Simulation summary

Formula, Space group, System, Theory, Remark, Result, observed
In2SbAs, I-42d, -, r²SCAN+rVV10, -, contribution of {001} to the surface area of the equilibrium crystal shape (ECS) 1.4 %, -
tetragonal ordered Hg0.2Cd0.8Te, "I-4, #82", -, DFT-HSE06, -, theoretical bandgap 1.2 eV, "Hg0.2Cd0.8Te (alloy, F-43m): band gap 1.05 eV (300 K, optical transmission)"
tetragonal BiIn3Te4, "I4/mmm, #139", -, r²SCAN+rVV10, -, atomic volume 31 Å³ per atom, -
triclinic LuY17Ir6O36, "P1, #1", -, r²SCANh, -, net spin moment 0.0 μB/atom, -
hafnon (hafnium silicate), -, -, DFT-r2SCAN, -, enthalpy of formation -3.5 eV atom⁻¹, "formation enthalpy -2050.6 kJ/mol (hafnon (zircon structure), 298 K, drop solution calorimetry)"
Na8Si7O18, R-3m, -, "r²SCAN (on a learned potential's structures, which DFT didn't relax again where its forces were small, with any size correction from that potential's own relaxations)", -, lowest energy barrier for long-range migration of interstitial Cu 1.611 eV, -
2H-CuCoO2, -, "(21-30)-oriented surface, no spin", DFT-PBEsol, -, specific surface energy 1.5 J/m², -
Gd3FeO6, Cmc21, -, DFT-r2SCAN, -, enthalpy of formation -3.2 eV atom⁻¹, -
FeGa, P4/mmm, -, DFT-r2SCAN, -, bulk elastic modulus 142 GPa, -
Ti2ZnN MAX phase, -, (0001)-oriented surface, DFT-PBEsol, -, specific surface energy 1.9 J/m², -
Ta11PtSi24, C2, (11-1) surface, DFT-r2SCAN, -, specific surface energy 1.8 J/m², -
hexagonal ScMnGe, "P-62m, #189", (20-21)-oriented surface, DFT-r2SCAN, -, specific surface energy 1.5 J/m², -
monoclinic CaDy2Te4, "C2/m, #12", (201)-oriented surface, DFT-r2SCAN, about 0.4 eV less on a face of like energy; 4f levels left out, E_vac − E_VBM (semilocal DFT) 5.45 eV; depth of the conduction band minimum below the vacuum level in semilocal DFT 4.17 eV, -
monoclinic potassium hexabromohafnate, "P2_1/c, #14", -, r²SCAN+rVV10, -, net spin moment 0.0 μB/atom, -
SrNiIn4, Cmcm, -, "a learned potential, on slabs that it relaxed and DFT didn't", -, "weighted surface energy ⟨γ⟩ from the Wulff construction (slabs optimised with an ML potential, not with DFT) 0.97 J/m²; Wulff area fraction of the main facet family from slabs relaxed with a machine-learning potential but not with DFT 30 %; flatness of the equilibrium crystal shape from slabs relaxed with a machine-learning potential rather than DFT 1.01; equilibrium morphology elongation (slabs optimised with an ML potential, not with DFT) 1.01; sphericity Ψ of the Wulff construction from slabs optimized with a machine-learned interatomic potential and not with DFT 0.97", -
tetragonal Er2FeGa8, "P4/mmm, #123", -, DFT-r2SCAN, -, enthalpy of formation -0.4 eV atom⁻¹, -
orthorhombic Ca5Sn2, "Cccm, #66", -, DFT-r2SCAN, another defect is cheaper, formation energy of the most stable exchange antisite pair 2.76 eV, -
rhombohedral YIr3, "R-3m, #166", (0001)-oriented surface, DFT-r2SCAN, -, specific surface energy 2.2 J/m², -
orthorhombic MgPd2In3, "Cmcm, #63", (100)-oriented surface, DFT-r2SCAN, -, work function φ 3.9 eV, -
cubic Cs16IF15, "Fm-3m, #225", (210)-oriented surface, DFT-r2SCAN, perhaps lowered by a distortion, specific surface energy 0.1 J/m², -
Ruddlesden-Popper Ba2ZrO4, "I4/mmm, #139", -, "r²SCAN+rVV10, from the elastic constants", -, longitudinal sound velocity vl (polycrystalline average) 5.76 km/s; S-wave velocity VS of the polycrystalline aggregate 3.15 km/s; elastic Debye temperature 406 K, -
SrIrTeO6, P312, -, DFT-r2SCAN, -, bulk elastic modulus 105 GPa, -
orthorhombic Sc2GaS, "Cmcm, #63", -, DFT-r2SCAN, -, surface energy γ of the lowest-energy face in its most stable termination 0.74 J/m²; work function ϕ of the energetically favoured termination of the easiest-to-form crystal face 3.20 eV, -
CaMg15Ge8Si8N32, P1, -, r²SCANh, -, enthalpy of formation -1.0 eV atom⁻¹, -